First-principles data

With r2SCAN, we obtain for ordered AlP0.2Sb0.8 [I-4] (-2.4% equibiaxial strain in (001)) (remark: without LO-TO splitting) a highest-frequency Γ mode without LO–TO splitting of 408 cm^-1.
With PBEsol, we obtain for KRb3Cl4F4 [Amm2] (+3.6% shear strain between [001] and [100]) a calculated energy gap of 2.9 eV.
Calculations on In5N2As2Sb [R3m] with r2SCAN yield a volume of 24 A^3/atom.
Calculations on TlK2AsF6 [R3] with PBEsol yield a static εr of 26.
With r2SCAN, we obtain for TlRhNbLi [F-43m] an electron effective mass m* of 0.36 m₀.
Calculations on ZnPt2Ru [P4/mmm] with optB88-vdW (remark: without LO-TO splitting) yield a highest-frequency Γ mode without LO–TO splitting of 211 cm^-1.
With r2SCAN, we obtain for Ti2MoPt [Fm-3m] a volume of 15 A^3/atom.
With r2SCAN, we obtain for HfMoN2 [Pnnm] a density of states N(E) averaged over approximately EF ± 0.2 eV of 0.431 states/eV per atom.
Calculations on MgCaSe2 [Cmcm] (at the lattice parameters of CaMgS2) with HSE06 yield a calculated energy gap of 3.2 eV.
Calculations on ordered Cs1.5Rb0.5S [P-4m2] with PBEsol yield an electron effective mass m* of 0.34 m₀.
Calculations on GaInYLu [P4mm] with r2SCAN yield a ΔEf of -0.6 eV atom⁻¹.
Calculations on ZnPtRuY2 [Imm2] with r2SCAN yield a softest optical mode frequency at q = 0 (negative if unstable) of 104.0 cm^-1.
With revTPSS, we obtain for In2Pd2Sc [P-3m1] a density of states N(E) averaged over approximately EF ± 0.2 eV of 0.363 states/eV per atom.
With r2SCAN, we obtain for ThCr2Si2-type LaCo2P2 [I4/mmm] (at 6 GPa) a length of lattice vector a of 3.777 Å, a unit-cell edge length c of 10.66 Å, a ρ of 6.958 g/cc, a mean distance to the closest neighbouring atom of 2.368 Å, a shortest P nearest-neighbour distance of 2.185 Å and a maximum first-shell P–neighbour separation r_max of 2.185 Å. Experimentally, LaCo2P2 (I4/mmm) at ambient pressure has a = 3.815, c = 11.04 Å.
Calculations on HgPb3STe3 [R3m] with MS2 (remark: doubtful: it includes the strain energy of another functional's geometry) yield a ΔEf of -0.3 eV atom⁻¹.
Calculations on PtTa5 [Cmmm] with PBEsol (remark: without LO-TO splitting) yield a highest-frequency Γ mode without LO–TO splitting of 188 cm^-1.
With HSE06, we obtain for Ga5AlP6 [P3m1] a calculated energy gap of 2.3 eV.
With r2SCAN, we obtain for zinc-blende CdTe [F-43m] (at 1 GPa) a volume of 34 A^3/atom. In the lab, CdTe (F-43m) at ambient pressure shows a volume of 34.01 Å³/atom (diffraction).
With LDA, we obtain for Ca4N2HI [R-3m] a volume of 18 A^3/atom.
With HSE06, we obtain for Hf2B [R-3m] a calculated energy gap of 0.0 eV.
Calculations on BaSnZnSb2 [Cmc21] (at 3 GPa) with HSE06 yield a volume of 29 A^3/atom.
Calculations on AgSi [Immm] with r2SCAN yield a density of states N(E) averaged over approximately EF ± 0.2 eV of 0.284 states/eV per atom and an average band velocity magnitude at EF of 6.937 10⁵ m/s.
With r2SCAN, we obtain for GaZn2CuTe4 [I-42m] (+0.8% equibiaxial strain in (100)) a calculated energy gap of 1.1 eV.
Calculations on InSr2SbO6 [C2/m] with PBEsol (remark: doubtful) yield a directionally averaged hole effective mass (harmonic mean) of 1.761 m₀.
With r2SCAN+SOC, we obtain for GeSi2 [P3m1] a volume of 21 A^3/atom.
Calculations on antiperovskite InTi3N (ε_[001] = +4.5%, uniaxial) with SCAN yield a volume of 15 A^3/atom.
With LDA, we obtain for NaYAs2O7 [C2] (+1% uniaxial strain along [100]) a calculated Eg^dir of 3.827 eV.
With PET-OMAD-S (machine-learned potential), we obtain for SnCd4S5 [I4/mmm] (under an applied pressure of 0.5 GPa) a softest optical mode frequency at q = 0 (negative if unstable) of 38.21 cm^-1.
Calculations on Ir2Ti2La [I4/mmm] with TM yield a volume of 20 A^3/atom.
With LDA+U, we obtain for Ni3PtO6 [R3] an electron effective mass m* of 2.32 m₀.
Calculations on W2BaK2O8 [R-3m] with PBEsol yield a C44 of 10.64 GPa, a maximum phonon frequency at Γ (simulation cell) of 934.9 cm^-1, a polycrystalline Poisson's ratio ν (Hill average) of 0.339, a longitudinal acoustic velocity (polycrystalline average) of 3.239 km/s, a polycrystalline transverse sound velocity of 1.599 km/s and a Debye temperature (elastic) of 207.3 K.
With HSE06, we obtain for Ga2Cu4Pt5Ni [C2/m] (under an applied pressure of 4 GPa) a volume of 13 A^3/atom.